Calculated properties

Within r2SCAN+rVV10, Sb2SnTe4 (R-3m) is found to have an a-axis lattice constant of 4.338 Å and a lattice parameter c of 42.18 Å. Experimentally, it has a = 4.296, c = 41.546 Å (trigonal, XRD).
Within LDA, Ni substituting for Li in LiHg3 (P63/mmc) (1 in 6) is found to have an a-axis lattice constant of 6.135 Å, a lattice parameter c of 4.652 Å, a mean dopant–neighbour distance over the 12 closest atoms of 2.962 Å and a change in average atomic volume of -1.888 %.
Co3FeNi3Pd (P4mm) was studied in PBE, where its a-axis lattice constant equals 3.612 Å, its theoretical density equals 9.188 g/cm³, its mean NN distance equals 2.509 Å and its average distance from Pd to its 12 nearest neighbors equals 2.570 Å.
Within r²SCAN, a P dopant on a Si site (PSi) (site 3 of 8) in Ge3Si4 (Cm) (12.5% P substitution) is found to have an a-axis lattice constant of 12.95 Å, a cell parameter along the b axis of 3.929 Å, a lattice parameter c of 11.60 Å, a mean dopant–neighbour distance over the 4 closest atoms of 2.373 Å and a change in average atomic volume of -0.738 %.
Within PBEsol, a Sb dopant on a Sn site (SbSn) (site 1 of 2) in Si2Sn (P3m1) (12.5% Sb substitution) is found to have an a-axis lattice constant of 4.126 Å, a lattice parameter c of 9.977 Å, a mean dopant–neighbour distance over the 4 closest atoms of 2.597 Å and a change in average atomic volume of -0.082 %.
Within PBE, BaMg2Sb2 (P-3m1) is found to have an a-axis lattice constant of 4.821 Å, a lattice parameter c of 8.213 Å, a theoretical density of 4.315 g/cm³, a mean NN distance of 3.045 Å and a shortest interatomic distance of 2.919 Å. In experiments on it, a = 4.77, c = 8.1 Å (Al2CaSi2 type, X-ray diffraction) and the density is 4.47 g/cm³ (Al2CaSi2 type, X-ray density).
AgNaS6Ta2 (C2/m) was studied in PBE, where its a-axis lattice constant equals 14.56 Å, its cell parameter along the b axis equals 3.409 Å and its lattice parameter c equals 7.857 Å.
Within PBE, LiAsF6 (R-3) is found to have an a-axis lattice constant of 5.201 Å and a lattice parameter c of 13.28 Å. When it is measured, a = 5.016, c = 13.028 Å (powder XRD).
Within PBE+D3(BJ), Te substituting for S in HfZrS2Se2 (P-3m1) (1 in 8) is found to have an a-axis lattice constant of 3.686 Å, a lattice parameter c of 12.03 Å, a mean dopant–neighbour distance over the 3 closest atoms of 2.873 Å and a change in average atomic volume of 2.814 %.
Within r2SCAN+D3(BJ), a Cu dopant on a Zn site (CuZn) in CdH4O4Zn (P2/m) (sublattice concentration 1/4) is found to have an a-axis lattice constant of 4.531 Å, a cell parameter along the b axis of 3.349 Å, a lattice parameter c of 5.767 Å and a change in average atomic volume of -0.784 %.
Within PBEsol, In substituting for Si (site 3 of 3) in TiSiC2 (P3m1) (16.7% In) is found to have an a-axis lattice constant of 3.214 Å, a lattice parameter c of 16.15 Å, a mean dopant–neighbour distance over the 4 closest atoms of 2.167 Å and a change in average atomic volume of 3.917 %.
magnesium tin nitride (P3m1) was studied in PBE, where its a-axis lattice constant equals 3.453 Å, its lattice parameter c equals 5.596 Å, its theoretical density equals 4.916 g/cm³, its mean NN distance equals 2.066 Å and its average distance from Sn to its 4 nearest neighbors equals 2.122 Å.
Within LDA, lanthanum mononitride (Fm-3m) is found to have an a-axis lattice constant of 5.217 Å, a theoretical density of 7.155 g/cm³, a mean NN distance of 2.608 Å and an average distance from La to its 6 nearest neighbors of 2.608 Å. As measured, LaN (Fm-3m) has a = 5.295 Å (NaCl type) and a density of 6.73 g/cm³ (cubic, 298 K).
MoO10TiV2 (P4) was studied in PBE, where its a-axis lattice constant equals 6.698 Å.
A Cl dopant on a Se site (ClSe) (site 1 of 3) in PtSSe3Sn (P3m1) (sublattice concentration 1/12) was studied in PBE+D3(BJ), where its a-axis lattice constant equals 3.766 Å, its lattice parameter c equals 10.65 Å, its mean dopant–neighbour distance over the 3 closest atoms equals 2.556 Å and its change in average atomic volume equals -0.109 %.
Within r²SCAN, FeB-type hafnium monosilicide is found to have an a-axis lattice constant of 6.862 Å, a cell parameter along the b axis of 3.770 Å, a lattice parameter c of 5.221 Å, a theoretical density of 10.16 g/cm³, a mean NN distance of 2.575 Å and a shortest interatomic distance of 2.451 Å. In experiments on it, a = 6.889, b = 3.772, c = 5.223 Å (diffraction, on the paper's own axes) and the density is 10.27 g/cm³ (FeB type).